DFT results

| Crystal | Space group | System | Method | Remark | Result | observed |
|---|---|---|---|---|---|---|
| CrCo7 | P4/mmm, tetragonal | - | HLE17 | - | density of states within about 0.2 eV of the Fermi level 0.691 states/eV per atom; spin polarisation near the Fermi level -21.40 % | - |
| Ga3BN2Sb2 | Pm | - | DFT-PBEsol | - | formation energy -0.14 eV/atom | - |
| Ga4SbAs3 | Cm | +1.5% uniaxial strain along [001] | DFT-HSE06 | - | computed smallest direct gap 0.396 eV; energy relative to the unstrained cell 1.910 meV/atom; uniaxial stress, positive in tension 1.688 GPa | GaAs0.75Sb0.25 (alloy, F-43m): band gap 1.08 eV (film, 300 K, photoemission) |
| W3Pt | Pm-3n | on the lattice of Nb3Pt | MACE-MPA-0 (machine-learned potential) | - | shear modulus (Hill average) 40.84 GPa; Young's modulus (Hill average) 111.8 GPa; elastic constant C11 263.5 GPa; elastic constant C12 80.61 GPa; elastic constant C44 22.16 GPa; Poisson's ratio (Hill average) 0.368 | - |
| potassium pentaselenide | C2/m, monoclinic | - | DFT-r2SCAN | - | shear modulus (Hill average) 10.68 GPa; Young's modulus (Hill average) 27.21 GPa; Poisson's ratio (Hill average) 0.274; longitudinal speed of sound in a polycrystal 2.986 km/s; transverse speed of sound in a polycrystal 1.667 km/s | - |
| C7H10O5 | P2_1, monoclinic | - | PET-MAD-S 1.6+D3(BJ) (machine-learned potential) | - | lowest optical phonon at the zone centre (negative if imaginary) 42.46 cm⁻¹ | - |
| AgNiAl2 | Pmma, orthorhombic | - | DFT (LDA) | - | density of states within about 0.2 eV of the Fermi level 0.309 states/eV per atom | - |
| monoclinic Y2O3 | C2/m | +1.5% biaxial strain in the (010) plane | GW (G₀W₀@HSE06) | - | computed band gap 6.14 eV | unstrained Y2O3 (cubic, Ia-3): band gap 5.6 eV |
| Pt2AuTe6 | P-31m | - | DFT-PBEsol | - | density of states within about 0.2 eV of the Fermi level 0.476 states/eV per atom; shear modulus (Hill average) 36.41 GPa; Young's modulus (Hill average) 93.42 GPa; elastic constant C11 143.4 GPa; elastic constant C12 54.17 GPa; elastic constant C13 48.93 GPa | - |
| Pb2ZnNSb | P2_1/m, monoclinic | - | MGGAC | - | computed band gap 0.00 eV | - |
| Ag3BrI2 | Imm2, orthorhombic | - | DFT-r2SCAN | - | mean electron effective mass 0.21 m_e | - |
| Sr4Te3 | R-3m, rhombohedral | -2.4% uniaxial strain along [1-100] | HSE12 | - | volume 40.7 Å³/atom | - |
| zinc(II) selenide | - | started as R3m | DFT-HSE06 | - | computed smallest direct gap 2.471 eV | band gap 2.67 eV (zincblende) |
| B1 chromium monocarbide | - | -3% biaxial strain in the (001) plane | DFT-PBEsol | - | density 6.788 g/cm³; mean distance to the nearest neighbour 1.956 Å; shortest distance from C to its first shell of neighbours 1.956 Å; longest distance from C to its first shell of neighbours 2.047 Å; strain normal to the (001) plane 1.504 % | - |
| Fe2Pt3Ni2 | Cm, monoclinic | -1% biaxial strain in the (010) plane | rMS-RPBEl | - | computed band gap 0.00 eV | - |
| ZnCd5Se3Te3 | Pm, monoclinic | - | WC | - | volume 29.7 Å³/atom | - |
| Mn3FeCo4 | P4/mmm, tetragonal | - | rVV10 | - | bulk modulus 194 GPa | - |
| Rb2VBr5 | I4mm, tetragonal | -2.4% uniaxial strain along [001], other dimensions held | WC | - | net magnetic moment 0.25 μB/atom | - |
| BaCdSbF | P4/nmm, tetragonal | - | r2SCAN+rVV10 | doubtful: it includes the strain energy of another functional's geometry | formation energy -2.05 eV/atom | - |
| Mg5ZnSe3Te3 | P3m1 | +1.5% biaxial strain in the (11-20) plane, other dimensions held | DFT-PBEsol | - | mean electron effective mass 0.16 m_e | - |
| CaIrGaSn | Cmc21 | at 0.5 GPa | rev-vdW-DF2 | - | density of states within about 0.2 eV of the Fermi level 0.474 states/eV per atom | - |
| nickel titanium oxide | R3, rhombohedral | - | vdW-DF2 | - | net magnetic moment 0.40 μB/atom | NiTiO3 (R-3): saturation moment per atom 0.446 μB (in a saturating field, 1.5 K, pulsed-field magnetisation) |
| UFe4Si4 | I4/m, tetragonal | - | DFT (LDA) | not the ground state | net magnetic moment 0.20 μB/atom | - |
| Mg2Ga | P-62c | at 2 GPa | PET-OMat-S (machine-learned potential) | doubtful | volume 19.4 Å³/atom | Mg2Ga (P-62c) at ambient pressure: volume 20.15 Å³/atom (diffraction) |
| Ni5Mn2Sb | I4/mmm, tetragonal | - | SevenNet-0 (machine-learned potential) | doubtful: it relaxed to a cell whose proportions differ from the given one's by over 8% | volume 12.6 Å³/atom | - |
| In3VO7 | R3m, rhombohedral | - | HSE06+BSE | - | binding energy of the lowest direct exciton 1.393 eV; energy of the lowest bright exciton 3.461 eV; refractive index at 589 nm with excitons 2.041 | - |
| TiCoGe | P-62m | at 10 GPa | DFT-r2SCAN | - | density of states within about 0.2 eV of the Fermi level 0.573 states/eV per atom; spin polarisation near the Fermi level 17.59 %; largest spin moment on one atom 0.519 μB | - |
| Ta3Co | Cmcm, orthorhombic | - | DFT-HSE06 | doubtful: a missing or small moment may come from starting with too little spin, or none | volume 16.1 Å³/atom | - |
| Ba2BiNbO6 | C2/m, monoclinic | - | WC | - | volume 15.7 Å³/atom | - |
| spinel nickel germanate | - | at 7.5 GPa | DFT-PBEsol | doubtful: two programs disagree under PBEsol | refractive index at 193 nm 1.487 | - |
| LaFeO3 | Imma | - | PBEsol+DMFT | - | largest lasting moment of a d shell in the paramagnet 4.614 μB; largest instantaneous moment of a d shell 4.649 μB | - |
| Rh3Ni3Ru2Al8 | P4/mmm, tetragonal | -0.5% biaxial strain in the (001) plane | DFT-r2SCAN | - | volume 12.6 Å³/atom | - |